Calculated properties

crystal  space group  system  theory  result  observed
zirconium nitride fluoride  Fdd2  -  r2SCAN meta-GGA  crystallographic density D$_x$ 5.48 g/cm^3; cohesive energy 6.59 eV/atom  -
HfO2: polar orthorhombic HfO2 with 1 N, 1 Ti and 1 H added, and 1 Hf and 2 O removed, in charge state +2, structure 9bd832  -  -  Ours   (PBEsol)  energy relative to the starting structure -0.68 eV  -
La$_2$SbP  R$\bar{3}$m  (10$\bar{1}$4) face  r2SCAN+rVV10  E$_{surf}$ 0.72 J/m^2  -
Y2B2Cl  P-6m2  -  r2SCAN meta-GGA  average volume per atom 15.7 Å³ per atom  -
CoRhO$_3$  R$\bar{3}$  -  r2SCAN meta-GGA  bulk elastic modulus 264 GPa  -
In$_3$TaS$_4$  I$\bar{4}$3m  -  r2SCAN+rVV10  E$_{form}$ -0.65 eV/atom  -
LaIrGe3  I4mm  (101) surface  r2SCAN+rVV10  E$_{surf}$ 1.41 J/m^2  -
Li2ZrTeO6  R3  -  r2SCAN meta-GGA  average volume per atom 10.7 Å³ per atom  volume = 10.69 Å³/atom (diffraction)
Pd/Rh/Ag(111) at −1.5% strain  -  -  Ours   (PBE)  d-band center ε$_d$ -1.95 eV; lowest energy of exchange with the subsurface layer -0.12 eV; offset of OH above the linear scaling relation -0.12 eV; overpotential for ORR 1.23 V  -
ThRu  Cmcm  (010) face  r2SCAN+rVV10  work function φ 3.21 eV  -
Ni5Al  P2/m  -  GGA-PBE  E$_{form}$ -0.21 eV/atom  -
La$_2$CCl$_2$  Immm  -  r2SCAN+rVV10  average volume per atom 26.1 Å³ per atom  -